Computed values

- TaGeSi in I4mm: PET-OMAD-S (machine-learned potential) formation energy from the elements -0.35 eV/atom
- C$_{3}$Si$_{5}$ in P-4m2: DFT (PBEsol) formation energy from the elements 0.03 eV/atom
- B$_{2}$NP in Pmc2$_{1}$: PET-OMat-S (machine-learned potential) formation energy from the elements -0.40 eV/atom
- AlTa$_{3}$C in Pm-3m: optB88-vdW formation energy from the elements -0.16 eV/atom
- ordered Ta$_{0.5}$Nb$_{0.5}$Ir$_{3}$ in Fm-3m: PET-OMAD-S (machine-learned potential) formation energy from the elements -0.65 eV/atom
- GaBP$_{2}$ in P-4m2: DFT (PBEsol) formation energy from the elements -0.20 eV/atom
- ScInN2 in P4/nmm: MACE-MPA-0 (machine-learned potential) formation energy from the elements -0.81 eV/atom
- LT-PtTiGe: DFT-LDA (remark: doubtful: it includes the strain energy of another functional's geometry) formation energy from the elements -0.91 eV/atom
- scheelite-type NaO$_{4}$Re: DFT (PBE) formation energy from the elements -1.79 eV/atom [experiment: formation enthalpy = -249.4 kcal/mol (298 K)]
- Nb2Mo3 in R-3m: DFT (PBEsol) formation energy from the elements -0.11 eV/atom
- spinel sodium molybdate: RPBE formation energy from the elements -2.02 eV/atom [experiment: formation enthalpy = -1469 kJ/mol (298 K, Barin's thermochemical tables)]
- BeCd$_{2}$SeTe$_{2}$ in I-4m2: DFT (PBE) formation energy from the elements -0.44 eV/atom